Simulation summary

Q: What does r2SCAN+SOC give for MgCd3S2Se2 (R3m)?
A: The cell volume per atom is 21.0 Å³ per atom.

Q: What does PET-OMat-S (machine-learned potential) give for trigonal Ga3AlN2P2 (P3m1) (uniaxial strain ε = -0.75% along [11-20])?
A: The cell volume per atom is 16.0 Å³ per atom.

Q: What does HSE06 give for Ti2Al5 (C2/m)?
A: The cell volume per atom is 15.9 Å³ per atom.

Task: estimate the r²SCAN result for Zn8Se5Te3 (P3m1).
Answer: cell volume per atom 24.9 Å³ per atom

Task: estimate the r2SCAN+rVV10 result for AlNbMo4 (P-3m1).
Answer: cell volume per atom 15.8 Å³ per atom

Q: What does HSEsol give for hexagonal LiAuGe2 (P-6m2)?
A: The cell volume per atom is 32.8 Å³ per atom.

Task: estimate the PET-OMat-S (machine-learned potential) result for orthorhombic ScPtCu (Cmcm).
Answer: cell volume per atom 16.7 Å³ per atom

Q: What does M06-SX give for B2 IrAl (+2.25% isotropic strain within the (110) plane)?
A: The cell volume per atom is 13.6 Å³ per atom.

Task: estimate the PET-OMat-S (machine-learned potential) result for tetragonal silver aluminum ditelluride (P-4m2).
Answer: cell volume per atom 31.5 Å³ per atom
As measured, AgAlTe2 (I-42d) has a volume of 29.31 Å³/atom (diffraction).

Task: estimate the HSE06 result for trigonal Pt3Cd2Cu (P-3m1).
Answer: cell volume per atom 16.0 Å³ per atom

Q: What does HSE12s give for cubic Si4GeC3 (P-43m)?
A: The cell volume per atom is 12.5 Å³ per atom.

Task: estimate the MACE-MPA-0 (machine-learned potential) result for tetragonal LiBaOH (P4/nmm).
Answer: cell volume per atom 14.9 Å³ per atom

Task: estimate the LDA result for SnGe3Si6 (R3m) (+2.4% biaxial strain in the (0001) plane).
Answer: cell volume per atom 22.7 Å³ per atom

Q: What does r²SCAN give for orthorhombic Al5N2P2As (Imm2)?
A: The cell volume per atom is 16.1 Å³ per atom.

Task: estimate the optB88-vdW result for tetragonal AgCuAl2Te4 (I-4).
Answer: cell volume per atom 30.2 Å³ per atom

Q: What does LAK give for tetragonal Zn2SSe (P-4m2) (+1.6% isotropic strain within the (001) plane)?
A: The cell volume per atom is 22.2 Å³ per atom.

Task: estimate the GGA-PBEsol result for tetragonal BaPtCuGe2 (I-4m2).
Answer: cell volume per atom 20.6 Å³ per atom

Q: What does PET-MAD-S 1.6 (machine-learned potential) give for Pd (Fm-3m) (+1.5% biaxial strain in the (111) plane)?
A: The cell volume per atom is 15.1 Å³ per atom.
As measured, unstrained Pd (Fm-3m) has a volume of 14.71 Å³/atom (diffraction).

Q: What does r2SCAN+D3(BJ)-ATM give for monoclinic Ga5NPAs3 (Cm)?
A: The cell volume per atom is 19.3 Å³ per atom.

Q: What does PET-OMAD-S (machine-learned potential) give for Mg2Pt4Ag2B (I4/mmm)?
A: The cell volume per atom is 15.0 Å³ per atom.

Q: What does Stillinger-Weber (force field) give for rhombohedral CdHg3Te4 (R3m) (at p = 0.5 GPa)?
A: The cell volume per atom is 33.4 Å³ per atom.

Task: estimate the GGA-PBEsol result for rhombohedral Sr3CdIn6O12Te (R3m).
Answer: cell volume per atom 22.0 Å³ per atom

Task: estimate the LDA result for monoclinic CaSF (C2/m).
Answer: cell volume per atom 16.6 Å³ per atom

Task: estimate the HSE06 result for SbNO (Cc).
Answer: cell volume per atom 20.8 Å³ per atom

Q: What does GGA-PBEsol give for stannite Cu2CdSnS4 (I-42m) (+2.4% uniaxial strain along [100])?
A: The cell volume per atom is 20.8 Å³ per atom.

Q: What does PET-MAD-S 1.6 (machine-learned potential) give for K2PtH4 (I4/mmm)?
A: The cell volume per atom is 18.1 Å³ per atom.

Task: estimate the MACE-MPA-0 (machine-learned potential) result for tetragonal Zr4Ta4AgAu3 (I4mm).
Answer: cell volume per atom 19.4 Å³ per atom

Task: estimate the EAM (force field) result for monoclinic Fe3Co2Ni (P2/m) (remark: doubtful: it relaxed to a cell whose proportions differ from the given one's by over 8%).
Answer: cell volume per atom 11.4 Å³ per atom

Q: What does SevenNet-0 (machine-learned potential) give for LiPbCl3 (Pm)?
A: The cell volume per atom is 31.3 Å³ per atom.

Q: What does CHGNet 0.3.0 (machine-learned potential) give for cubic Au2AgZn (Fm-3m) (at p = 16 GPa)?
A: The cell volume per atom is 15.5 Å³ per atom.

Q: What does HISS give for trigonal SrMn2Sb2 (P-3m1) (-1% isotropic strain within the (0001) plane) (remark: not the ground state; doubtful: it relaxed to a cell whose proportions differ from the given one's by over 8%)?
A: The cell volume per atom is 29.3 Å³ per atom.

Q: What does PET-OMat-S (machine-learned potential) give for rhombohedral NaIrS2 (R3m)?
A: The cell volume per atom is 18.4 Å³ per atom.